1. CsCoInF6 [Imma]: r²SCAN+U shifted to the HSE06 gap index of refraction along a at a wavelength of 589 nm 1.51, b-axis refractive index at 589 nm 1.49, n (E ∥ c, λ = 589 nm) 1.50
2. Ta₂Nb₂C₃ [C2/m]: r²SCAN colour parameter L* 76, CIELAB a* 1, CIELAB b* -1, chroma in the CIE L*a*b* colour space 1
3. CuAu8Ge2 [C2/m]: r²SCAN formation energy per atom 0.09 eV atom⁻¹
4. Y₃Ru₄Ge₁₃ [Pm-3n], 99Ru Mössbauer parameters: r²SCAN Ru isomer shift δ (vs. Ru metal) -0.35 mm/s, quadrupole coupling eQV_zz at the Ru site 0.21 mm/s, electric field gradient Vzz at Ru 2.67 ×10²¹ V/m², EFG asymmetry (Ru) 0.00
5. Ca3Ag2Ga7 [R-3m]: r²SCAN average Bader volume of Ca 14.5 Å³, average Bader volume of Ag 21.3 Å³, average Bader volume of Ga 21.4 Å³
6. YScAuIn [F-43m]: r²SCAN Re εr at 633 nm wavelength 2.6, optical dielectric constant (imaginary part, 633 nm) 13
7. Zr₄AuInC₂ [P-6m2]: r²SCAN bandgap calculated with spin–orbit coupling (SOC) 0.00 eV
8. BaSrPtZn [R3m]: r²SCAN+rVV10 plasma energy 2.60 eV, rms Fermi velocity ⟨v_F²⟩^(1/2) 4.21 ×10⁵ m/s, product of electrical resistivity ρ and carrier mean free path λ 34.1 ×10⁻¹⁶ Ω m², lowest plasma frequency ωp 2.57 eV, highest plasma frequency ωp in any direction 2.65 eV, product of bulk resistivity and mean free path (ρ0λ) along the optimal axis 33.6 ×10⁻¹⁶ Ω m²
9. PbAcO₂F [P2₁/m]: r²SCAN energy offset between the first and second valence bands 1.00 eV
10. Ta₂Cr₂CoNi [Amm2]: r²SCAN electric field gradient Vzz at Co -3.03 ×10²¹ V/m², EFG asymmetry (Co) 0.46, Co quadrupolar coupling constant CQ (absolute value) 30.8 MHz, maximum cobalt nuclear quadrupole resonance (NQR) frequency 6.45 MHz, electric field gradient Vzz at Ni 1.14 ×10²¹ V/m², EFG asymmetry (Ni) 0.47
11. Co₃Cr₄(PO₄)₆ [P-1]: HSE06 calculated smallest direct band-gap energy Eg,dir 3.98 eV
12. Ni₂IrSn₄ [C2/m]: r²SCAN shortest Ir–Sn bond length 2.62 Å, shortest Ni–Sn bond length 2.65 Å
13. Dy₃Mn₃Ga₂Si [P-62m]: r²SCAN atomic volume 19.9 Å³ per atom [expt.: volume = 19.87 Å³/atom (diffraction)]
14. TaWSi₄ [C2/m]: r²SCAN 400–700 nm absorption cross section per volume of a sphere in water in the small-particle limit 6.7 μm²/μm³, 700–1350 nm absorption cross section per volume of a sphere in water in the small-particle limit 6.0 μm²/μm³
15. Ba₂Cu₂Cm₂Ti₂O₁₁ [P4/mmm]: r²SCAN formation energy per atom -2.87 eV atom⁻¹
16. Te₂SeO₇ [Pmn2₁]: r²SCAN+rVV10 B/G 1.71, longitudinal sound velocity 3.55 km/s, transverse elastic wave velocity vt 2.04 km/s, mean sound velocity vm 2.26 km/s, Debye temperature (ΘD) 273 K, minimum lattice thermal conductivity 0.70 W/m-K